Calculated properties

At the DFT-r2SCAN level, ThPb intermetallic in R-3m, No. 166 shows a ΔE relative to P4/mmm of 121.1 meV atom⁻¹. At the v2-sregTM level, Co3BSn in Pm-3m, No. 221 ([001]–[110] shear strain: +1.5%) shows a DOS near EF (about ±0.2 eV) of 0.702 states/eV per atom. At the HSE06+D3(BJ) level, C20H8S2 in P21/c (at 1.5 GPa) shows a theoretical Eg of 2.43 eV. According to DFT-PBEsol, scandium manganese phosphide (ScMn2P2) in I4/mmm, No. 139 has a calculated density of 5.565 g cm⁻³, an avg. NN distance rNN of 2.336 Å, a lattice parameter along the a axis of 3.761 Å, a unit-cell edge length c of 9.148 Å and an average nearest-neighbor distance at the 16-coordinate Sc site of 2.930 Å. According to WC, VPt7 in Fm-3m (remark: doubtful) has a net magnetization of 0.16 μ_B/atom. At the MACE-MPA-0 (machine-learned potential) level, lanthanum yttrium aluminum oxide (La2YAlO6) in I4/m, No. 87 (remark: without LO-TO splitting) shows an ω_max(Γ) of 707 cm-1. At the HSE06+D3(BJ) level, bismuthinite (Bi2S3) shows a theoretical Eg of 2.04 eV. In experiments on it, the band gap is 1.3 eV (direct). According to CHGNet 0.3.0 (machine-learned potential), uranium germanide (UGe3) in Pm-3m, No. 221 has an atomic volume of 18.8 Å^3/atom. Experiment gives it a volume of 18.60 Å³/atom (diffraction).